| compound | space group | functional | remark | total magnetic moment per atom [μB/atom] | measured |
|---|---|---|---|---|---|
| C15 TaCo₂ | - | vdW-DF-cx | - | 0.20 | - |
| schreibersite (triiron phosphide) | - | optB86b-vdW | - | 1.38 | saturation moment per atom = 1.38 μB |
| orthorhombic chromous orthosilicate | #70 | revPBE | in its own antiferromagnetic order | 0.00 | - |
| tetragonal iron hemiboride | #140 | LAK | - | 1.69 | saturation moment per atom = 1.27 μB (extrapolated to 0 K) |
| α-dysprosium | - | LDA | 4f moments left out | 0.00 | saturation moment per atom = 10.33 μB |
| trigonal EuMg₂Sb₂ | #164 | PBE+D3 | - | 1.40 | saturation moment per atom = 1.4 μB (trigonal CaAl2Si2-type, single crystal, in a saturating field, 1.8 K, isothermal magnetization up to 5.5 T) |
| tetragonal Sr₂CuO₂Br₂ | #139 | r2SCAN0 | in its own antiferromagnetic order | 0.00 | - |
| CsCl-type LuPd | #221 | vdW-DF3-opt2 | - | 0.00 | - |
| calcite-type ferrous carbonate | - | vdW-DF2 | in its own antiferromagnetic order | 0.00 | - |
| SmCrO3 | Pnma | PBEsol | in its own antiferromagnetic order; 4f moments left out | 0.00 | - |
| hexagonal Zr₅Ge₃ | #193 | r2SCANh | - | 0.00 | - |
| Gd5Si3 | P63/mcm | vdW-DF3-opt2 | - | 4.61 | - |
| L12 Mn₃Ir | - | revPBE+D3 | - | 0.34 | - |
| Ti3GeC2 | P63/mmc | HSE06+D3 | - | 0.00 | - |
| L21 Ni₂HfAl | - | r2SCANh | - | 0.00 | - |
| A15-type V₃Ge | - | RPBE | - | 0.00 | - |